Q: What does GGA-PBEsol give for Ta2W2Ge3Si5 [Pm] (+3.6% uniaxial strain along [001])?
A: The average volume per atom is 14.8 A^3/atom.

Q: What does GGA-PBEsol give for InGaAlAs3 [P3m1]?
A: The average volume per atom is 24.5 A^3/atom.

Task: estimate the GGA-PBEsol result for Na2CeYSe4 [C2/m] (remark: doubtful: the smearing may have much effect on the result).
Answer: net magnetization 0.12 μB per atom

Task: estimate the rVV10 result for FeTaSe4 [P-6m2] (spins ferromagnetic).
Answer: formation energy -0.44 eV/atom

Q: What does rev-vdW-DF2 give for BN (boron nitride) [P-6m2] (+2% biaxial strain in the (0001) plane, other dimensions held) (remark: doubtful: the result may have an error that comes from the set-up or the analysis)?
A: The average electron effective mass is 0.89 mₑ.

Q: What does GGA-PBEsol give for SbSe3 [P4/mmm] (+5.4% shear strain between [001] and [100])?
A: The mean nearest-neighbor separation is 2.812 Å, the minimum first-shell distance around Se is 2.795 Å and the longest Se–neighbour distance in the first coordination sphere is 2.889 Å.

Task: estimate the GGA-PBEsol result for ordered In0.5GaAl0.5O3 [R3] (+1% uniaxial strain along [1-100]).
Answer: average volume per atom 10.2 A^3/atom

Task: estimate the WC result for beta1-trinickel silicide.
Answer: average band velocity magnitude at EF 1.680 10⁵ m/s

Experimentally, unstrained FeBO3 (R-3c) has an ordered moment of 4.7 μB (for Fe, 77 K).
Q: What does LDA give for calcite-type iron(III) borate [R-3c] (+0.8% uniaxial strain along [0001]) (remark: not the ground state)?
A: The density of states within about 0.2 eV of the Fermi energy is 0.382 states/eV per atom, the spin polarization near the Fermi level is -27.11 % and the largest local spin magnetic moment μ_spin is 4.178 μB.

Measurements on CdGeP2 (I-42d) at ambient pressure find a volume of 22.15 Å³/atom (diffraction).
Task: estimate the GGA-PBEsol result for CdGeP2 (cadmium germanium diphosphide) [R3m] (at 12 GPa).
Answer: average volume per atom 19.9 A^3/atom

Q: What does GGA-PBEsol give for CaPb3 [Pm-3m]?
A: The Voigt–Reuss–Hill shear modulus is 18.88 GPa, the Young's modulus (Voigt–Reuss–Hill average) is 49.51 GPa, the C11 is 62.10 GPa, the C12 is 34.47 GPa, the C44 is 23.28 GPa and the free-carrier plasma energy averaged over all directions is 4.618 eV.

Task: estimate the MEAM (force field) result for Fe7Co [P2/m] (remark: without LO-TO splitting).
Answer: highest Γ-point phonon frequency 296 cm-1

Task: estimate the PET-OMat-S (machine-learned potential) result for ordered W0.75Mo0.25Si2 [C2/m] (+3% biaxial strain in the (010) plane).
Answer: strain energy 36.67 meV/atom and average of the two in-plane principal stresses (tension taken as positive) 13.44 GPa

Q: What does HSE06@PBE give for TeO3 [R-3c]?
A: The computed direct gap Eg,dir is 2.697 eV.

Task: estimate the GGA-PBEsol result for C15 ZrZn2 (-3% uniaxial strain along [001], other dimensions held) (remark: doubtful).
Answer: σ (uniaxial, tension positive) -6.770 GPa

Task: estimate the GGA-PBE result for In2PN [P-4m2].
Answer: Voigt–Reuss–Hill shear modulus 35.67 GPa, Young's modulus (Voigt–Reuss–Hill average) 93.40 GPa, C11 141.8 GPa, C12 39.84 GPa, C13 65.29 GPa and C33 109.7 GPa